Calculated properties

non-SCC DFTB+LJ (tight binding) predicts that monoclinic C8H12 [C2/c, no. 15] (under 4 GPa pressure) has a calculated Eg (direct) of 10.46 eV.

PBEsol predicts that Pb5HgSe6 [C2/m] (-1.5% biaxial strain in the (001) plane) (remark: doubtful: the gap is so narrow that the bands may be crossed or inverted) has a calculated Eg (direct) of 0.517 eV.

HSE06+D3 gives dimorphite (tetraarsenic trisulfide) (+1% (001) biaxial strain) a calculated Eg (direct) of 2.996 eV, an elastic strain energy of 0.138 meV per atom and a mean in-plane normal stress in the tension-positive convention of 0.084 GPa.

HSE06 predicts that rhombohedral LuOF (lutetium oxide fluoride) [R-3m, no. 166] (same cell size and shape as DyOF) has a calculated Eg (direct) of 6.614 eV.

evGW0@r2SCAN gives hexagonal ZnCN2 (zinc carbodiimide) [P6_3/mmc, no. 194] a calculated Eg (direct) of 3.987 eV.

mTASK gives monoclinic Cd6S2SeTe3 [Cm, no. 8] (+1% (001) biaxial strain) a calculated Eg (direct) of 1.888 eV.

r2SCAN0 predicts that stannite copper cadmium germanium selenide [I-42m, no. 121] (-1.5% (100) biaxial strain) has a calculated Eg (direct) of 1.745 eV. Experimentally, unstrained Cu2CdGeSe4 (I-42m) has a band gap of 1.29 eV (300 K).

TASK gives tetragonal CsLiWO4 (lithium cesium tungstate) [I-4, no. 82] a calculated Eg (direct) of 6.203 eV.

DD-r2SCANH gives Rb2TeO2F4 [I4/m] (-1.5% uniaxial strain along [100]) a calculated Eg (direct) of 8.719 eV and a median optical transition energy of 19.04 eV.

optB88-vdW gives BaBi2Ga2O7 [R32] a calculated Eg (direct) of 3.365 eV.

r2SCANh predicts that tetragonal hafnium zirconium titanium oxide Hf2ZrTiO8 [P-42m, no. 111] ((001) in-plane biaxial strain of +1%, no out-of-plane cell relaxation) has a calculated Eg (direct) of 4.805 eV.

PBEsol predicts that Rb3TaSe4 [I-43m] has a calculated Eg (direct) of 2.044 eV.